First-principles data

GaPt2TiSr (space group I-4m2)
functional: rVV10
near-Fermi-level density of states (DOS, window half-width ≈ 0.2 eV): 1.044 states/eV per atom

TiNb2RuN4 (space group P-3m1)
functional: r2SCAN meta-GGA
volume per atom: 10.3 Å³/atom

SnPb2S2Te (space group P-3m1), at a pressure of 2 GPa
functional: CAM-B3LYP
calculated E_g^dir: 2.676 eV

Cu2BaP4 (space group I4/mmm)
functional: DFT (PBEsol)
lowest optical phonon frequency at Γ (imaginary shown as negative): 71.72 cm⁻¹
phonon-limited basal-plane resistivity at room temperature: 60.02 uOhm cm
c-axis ρ_e-ph at room temperature: 96.00 uOhm cm
electron-phonon coupling constant λ: 0.536
electron mean free path (EMFP) at room temperature: 7.425 nm

ZnO (space group I4/m)
functional: PET-MAD-S 1.6 (machine-learned potential)
volume per atom: 14.0 Å³/atom
experiment: ZnO (P63mc): volume 11.90 Å³/atom (293 K, diffraction)

Al4In2P3As3 (space group P3m1), -1% (0001) biaxial strain
functional: DFT (PBEsol)
calculated bandgap energy: 0.54 eV

tetragonal barium metaplumbate (space group I4/mcm)
functional: r2SCAN+rVV10
volume per atom: 15.6 Å³/atom
experiment: BaPbO3 (C2/m): volume 15.47 Å³/atom (diffraction)

cadmium selenide (space group I4/m)
functional: HSE06 hybrid DFT
calculated bandgap energy: 1.66 eV
experiment: CdSe (hexagonal (α)): band gap 1.7 eV (direct)

Lu2Y2O (space group P4/mmm)
functional: r2SCAN meta-GGA
formation energy per atom: -1.17 eV atom⁻¹

Bi2HgInP2 (space group Pm)
functional: r2SCAN meta-GGA
lowest optical phonon frequency at Γ (imaginary shown as negative): 48.46 cm⁻¹

PtBaS (space group P6_3/mmc)
functional: DFT (PBEsol)
volume per atom: 22.9 Å³/atom

BiGaO4 (space group Cmmm), under +2.25% shear between [100] and [001]
functional: DFT-LDA
remark: without LO-TO splitting
highest optical phonon frequency at Γ: 683 cm⁻¹

RbKCs2Se2 (space group P-4m2)
functional: MACE-MPA-0 (machine-learned potential)
remark: without LO-TO splitting
highest optical phonon frequency at Γ: 114 cm⁻¹

ThNa2Br6 (space group P-31m)
functional: rVV10
remark: without LO-TO splitting
highest optical phonon frequency at Γ: 182 cm⁻¹

CaBr4 (space group P-1)
functional: optB88-vdW
formation energy per atom: -1.63 eV atom⁻¹

AlZnRh2 (space group Fm-3m), [001] axis strained uniaxially by +2%
functional: HSE06 hybrid DFT
near-Fermi-level density of states (DOS, window half-width ≈ 0.2 eV): 0.219 states/eV per atom
avg. Fermi velocity v_F: 9.977 10⁵ m/s
E(ε) − E(0): 3.779 meV per atom
axial stress under uniaxial loading (tensile positive): 4.492 GPa

La2SbO2 (space group I4/mmm)
functional: r2SCAN meta-GGA
formation energy per atom: -2.95 eV atom⁻¹

YSc2AlN4 (space group Pmmm)
functional: HSE06 hybrid DFT
ρ: 4.762 g/cm3
mean nearest-neighbour distance: 2.176 Å
lattice parameter a: 3.141 Å
unit-cell parameter b: 4.607 Å
c: 6.311 Å
average of the 6 shortest interatomic distances from the Al site: 2.168 Å

Sn2PbBeTe4 (space group P2/m)
functional: PET-OMAD-S (machine-learned potential)
lowest optical phonon frequency at Γ (imaginary shown as negative): -164.1 cm⁻¹

AlGaSeS (space group P3m1), -2% (0001) biaxial strain
functional: PET-OMAD-S+D3(BJ) (machine-learned potential)
E(ε) − E(0): 7.025 meV per atom
avg. in-plane stress (+ = tension): -2.711 GPa

RbCs3Br8 (space group Cm)
functional: HSE06 hybrid DFT
ρ: 3.307 g/cm3
mean nearest-neighbour distance: 2.979 Å
lattice parameter a: 20.02 Å
unit-cell parameter b: 6.785 Å
c: 9.280 Å
conventional-cell β: 116.5 deg

CaCuZn2 (space group R3m)
functional: r2SCAN meta-GGA
volume per atom: 19.7 Å³/atom

TaHf3N4 (space group Pmm2), [100] axis strained uniaxially by +1.5%
functional: DFT (PBEsol)
near-Fermi-level density of states (DOS, window half-width ≈ 0.2 eV): 0.305 states/eV per atom
E(ε) − E(0): 3.828 meV per atom
axial stress under uniaxial loading (tensile positive): 7.297 GPa

Ti4O (space group Pm-3m)
functional: HSEsol
calculated bandgap energy: 0.00 eV

K2HfTeO6 (space group Fm-3m), +2.4% uniaxial strain along [001], other dimensions held
functional: DFT (PBEsol)
E(ε) − E(0): 7.896 meV per atom
axial stress under uniaxial loading (tensile positive): 7.841 GPa

ScAgGa (space group Imm2)
functional: HSE03
near-Fermi-level density of states (DOS, window half-width ≈ 0.4 eV): 0.411 states/eV per atom

CsMg4SbBi2 (space group P4/mmm)
functional: DFT (PBEsol)
remark: doubtful
orientationally averaged electronic relative permittivity ε_r,∞: 10.53
static refractive index n(0) averaged over directions: 3.244

C6N6O3 (space group P6_3/m), at a pressure of 2 GPa
functional: r2SCAN+D3(BJ)
lattice parameter a: 8.781 Å
c: 5.192 Å
ρ: 1.955 g/cm3
mean nearest-neighbour distance: 1.199 Å
shortest O nearest-neighbour distance: 1.227 Å
longest O bond length in the first coordination shell: 1.227 Å

Ti2CN4 (space group P-3m1), fixed Hf2CN4 cell
functional: PBE0
calculated bandgap energy: 2.42 eV

ZrAg3LiSe4 (space group P-43m)
functional: r2SCAN+SOC
volume per atom: 26.4 Å³/atom

Pb3P4 (space group P-43m)
functional: r2SCAN meta-GGA
remark: doubtful: two programs disagree under PBEsol
Poisson's ratio ν_H in the Hill approximation: 0.255

mercury selenide (space group P3_221), ε = -2.25% along [1-100], all other strain components zero
functional: SCAN0
calculated bandgap energy: 2.80 eV
experiment: unstrained HgSe (F-43m): band gap 0.0 eV (zero-gap material)